| Compound | Space group | System | measured | Method | Remark | Result |
|---|---|---|---|---|---|---|
| monoclinic As2Ga4PSb | Pm, #6 | (001) in-plane biaxial strain of -2.4% | - | PBE | - | energy difference ΔE with respect to the unstrained lattice 12.28 meV/atom; mean in-plane normal stress in the tension-positive convention -3.325 GPa |
| hexagonal MgPbS2 | P-6m2, #187 | lattice fixed to that of PbCdS2 | - | rev-vdW-DF2 | - | mean density of states in a window of roughly ±0.2 eV centred on EF 0.267 states/eV per atom |
| tetragonal hafnia | - | at 20 GPa | HfO2 (phase not stated) at ambient pressure: band gap 5.8 eV (approximate value) | GW (G0W0 from PBE) | - | theoretical band-gap energy 6.04 eV |
| chalcopyrite lithium gallium telluride | - | - | band gap 2.31 eV (chalcopyrite) | LDA | - | theoretical band-gap energy 1.74 eV |
| trigonal C2SiW | P3m1, #156 | (0001) in-plane biaxial strain of +0.75% | - | PET-OMat-S (machine-learned potential) | - | energy difference ΔE with respect to the unstrained lattice 1.896 meV/atom; mean in-plane normal stress in the tension-positive convention 3.355 GPa |
| In3P2As | P-3m1 | - | - | r2SCAN | - | a-axis lattice constant 3.922 angstrom; c 9.683 angstrom; calculated density 6.197 g/cc; average nearest-neighbor distance 2.758 angstrom |
| tetragonal AgHoTe2 | I4_1/amd, #141 | - | - | r2SCAN | doubtful: it includes the strain energy of another functional's geometry | formation energy -1.08 eV per atom |
| monoclinic MoS2Se2W | Pm, #6 | +3% [100] uniaxial strain | - | PBE+D3(BJ) | - | lowest ω_opt(Γ) (< 0 if imaginary) 117.2 cm-1; orientationally averaged electronic relative permittivity εr,∞ 13.56; isotropically averaged refractive index n(λ → ∞) 3.682 |
| LiBS2 | P3m1 | +2% uniaxial strain along [0001] | - | LDA | - | a-axis lattice constant 3.280 angstrom; c 6.249 angstrom; calculated density 2.335 g/cc; average nearest-neighbor distance 1.952 angstrom; minimum distance from B to its nearest neighbors 1.757 angstrom; longest B bond length in the first coordination shell 1.757 angstrom |
| Mn2PBiS6 | - | sheet | - | LDA | doubtful: it includes the strain energy of another functional's geometry | formation energy -0.28 eV per atom |
| trigonal LiNiOS | P3m1, #156 | - | - | PBEsol | - | formation energy -0.92 eV per atom |
| tetragonal KLaO4Ti | P4/nmm, #129 | - | band gap 4.09 eV (powder) | LDA | - | theoretical band-gap energy 2.44 eV |
| tetragonal ErGdO8V2 | I-4m2, #119 | sheared by +3.6% between the [110] and [001] axes | - | r2SCAN | - | maximum site-projected spin moment 6.879 Bohr magnetons |
| tetragonal AuMn2Zn | P4/mmm, #123 | -1.5% [001] uniaxial strain | - | PBE | - | mean density of states in a window of roughly ±0.4 eV centred on EF 0.681 states/eV per atom; maximum site-projected spin moment 3.602 Bohr magnetons; energy difference ΔE with respect to the unstrained lattice 0.640 meV/atom; stress along the uniaxial loading direction (positive for tension) -0.772 GPa |
| orthorhombic NbO5W | Amm2, #38 | (001) in-plane biaxial strain of +2.4% | - | SevenNet-0 (machine-learned potential) | - | mean atomic volume 14.7 Å³ per atom |
| monoclinic B3Ni4 | - | (001) in-plane biaxial strain of -1% | - | LDA | - | mean density of states in a window of roughly ±0.4 eV centred on EF 0.399 states/eV per atom; energy difference ΔE with respect to the unstrained lattice 2.613 meV/atom; mean in-plane normal stress in the tension-positive convention -5.275 GPa |
| tetragonal MoO12W3 | I4mm, #107 | at 12 GPa | - | PBEsol | doubtful | electron effective mass m* 0.23 m0 |
| orthorhombic MoO8Ta3 | Immm, #71 | at 20 GPa | - | PBEsol | - | a-axis lattice constant 5.563 angstrom; unit cell dimension b 6.822 angstrom; c 6.839 angstrom; calculated density 9.811 g/cc; average nearest-neighbor distance 1.955 angstrom; Mo-site bond length averaged over the 6 nearest neighbours 1.999 angstrom |
| KCl (potassium chloride) | - | - | band gap 8.4 eV (rocksalt) | HSE06 | - | theoretical minimum direct band gap 6.457 eV |
| monoclinic Al5As2PSb2 | Cm, #8 | - | - | MACE-MPA-0 (machine-learned potential) | - | formation energy -0.35 eV per atom |
| GeSb2Se4 | - | 2D form, +2% in-plane biaxial strain | - | rev-vdW-DF2 | doubtful | workfunction 5.94 eV |
| tetragonal Al2CoNi | P4/mmm, #123 | - | - | PBE | - | magnetization M 0.13 μ_B/atom |
| InSbSeTe2 | - | 2D form, lattice fixed to that of BiSbSeTe2 | - | r2SCAN | - | theoretical minimum direct band gap 1.157 eV |
| rhombohedral AlGa4N5 | R3m, #160 | sheared by +3.38% between the [1-100] and [0001] axes | - | PBEsol | - | average nearest-neighbor distance 1.925 angstrom; minimum distance from Al to its nearest neighbors 1.889 angstrom; longest Al bond length in the first coordination shell 1.929 angstrom |
| cubic Cr3GaO | Pm-3m, #221 | - | - | vdW-DF-cx | - | lowest ω_opt(Γ) (< 0 if imaginary) -78.01 cm-1 |
| TiTaSi4 | F222 | - | - | MACE-MPA-0 (machine-learned potential) | - | formation energy -0.51 eV per atom |
| rhombohedral Cl6Cs2InLi | R-3m, #166 | (0001) in-plane biaxial strain of -1.6% | - | HSE06@PBE | - | theoretical minimum direct band gap 4.754 eV |
| orthorhombic C2N3Nb6Si | Amm2, #38 | -0.8% [001] uniaxial strain | - | r2SCAN | - | mean density of states in a window of roughly ±0.4 eV centred on EF 0.490 states/eV per atom; energy difference ΔE with respect to the unstrained lattice 0.829 meV/atom; stress along the uniaxial loading direction (positive for tension) -2.255 GPa |
| orthorhombic AlCoIrTi | Pmmm, #47 | (010) in-plane biaxial strain of -2% | - | SevenNet-l3i5 (machine-learned potential) | - | mean atomic volume 13.3 Å³ per atom |
| monoclinic AgAu2CoSn4 | P2/m, #10 | - | - | PBEsol | - | formation energy -0.13 eV per atom |
| Na2Mn2AsSb | P4mm | -1.5% biaxial strain in the (001) plane | - | PET-OMat-S (machine-learned potential) | doubtful: it relaxed to a cell whose proportions differ from the given one's by over 8% | mean atomic volume 20.0 Å³ per atom |
| PtIrGeSi | P4mm | - | - | r2SCAN | doubtful: it includes the strain energy of another functional's geometry | formation energy -0.40 eV per atom |